chalcopyrite ZnGeP2 (I-42d) by HSE06+D3 => volume 19.4 Å³ per atom [expt.: volume = 20.05 Å³/atom (diffraction)]
RaPb3 (Pm-3m) by r2SCAN+rVV10 => volume 34.4 Å³ per atom
Cr8V4B16H (#35), NSP calculation by r²SCAN => volume 7.8 Å³ per atom
Th2TcCuSb4 (P-4m2) by GGA-PBEsol => volume 23.4 Å³ per atom
Cd4MgCl10 (#166) by r2SCAN+rVV10 => volume 24.2 Å³ per atom
HgSb2O6 (#162) by optB86b-vdW => volume 13.5 Å³ per atom
SrI2O6 (#41) by r2SCAN+rVV10 => volume 15.3 Å³ per atom [expt.: SrI2O6 (P-1): volume = 16.06 Å³/atom (296 K, diffraction)]
ThIr3Sn2 (P6/mmm) by r2SCAN+rVV10 => volume 19.7 Å³ per atom
ZrSBr (#216) by r²SCAN => volume 25.7 Å³ per atom
Ca2SmMg4Ge4 (Immm) by r²SCAN => volume 22.2 Å³ per atom
OsWSi3 (#107) by r²SCAN => volume 13.3 Å³ per atom
SnPtSc (#189) by r²SCAN => volume 19.5 Å³ per atom [expt.: SnPtSc (P-62c): volume = 19.13 Å³/atom (diffraction)]
Y2BrF5 (#147) by r²SCAN => volume 14.8 Å³ per atom
Hg5Hf8C7 (#166) by r2SCAN+rVV10 => volume 15.4 Å³ per atom
Al2ErGe2 (#164) by r²SCAN => volume 20.3 Å³ per atom
Ni3Al2Si (P212121) by r²SCAN => volume 11.6 Å³ per atom
PrBiO3 (P3m1) by r²SCAN => volume 15.8 Å³ per atom
Al4Hf3S12 (C2/m) by r2SCAN+rVV10 => volume 22.5 Å³ per atom
Pd4YSrBa2 (#25) by r²SCAN => volume 27.7 Å³ per atom
ZrCaN2 (#166) by r²SCAN => volume 13.3 Å³ per atom
Pd3CsTe2 (#166) by r2SCAN+rVV10 => volume 35.1 Å³ per atom
GaHf2Sb3 (#115) by GGA-PBE => volume 22.5 Å³ per atom
Zn4AuRh5 (#123) by r²SCAN => volume 13.8 Å³ per atom
LiBO2 (Pna21) by r²SCAN => volume 7.2 Å³ per atom [expt.: LiBO2 (P21/c): volume = 9.26 Å³/atom (diffraction)]
CsCl-type RhSm, NSP calculation by GGA-PBE => volume 21.4 Å³ per atom [expt.: RhSm (Pm-3m): volume = 20.78 Å³/atom (diffraction)]
MgBaAs (#129) by GGA-PBE => volume 33.0 Å³ per atom
WB3 (#12) by r²SCAN => volume 9.1 Å³ per atom
PdLi2F4 (#14) by r2SCAN+rVV10 => volume 10.6 Å³ per atom
Al4Th3 (#71) by r²SCAN => volume 25.6 Å³ per atom
FeYO3 (#194) by r2SCAN+U => volume 12.6 Å³ per atom [expt.: FeYO3 (Pnma): volume = 11.19 Å³/atom (diffraction)]
Ga8CoHf2 (#123) by r²SCAN => volume 16.1 Å³ per atom
Nb2CBi2 (#164) by r²SCAN => volume 21.2 Å³ per atom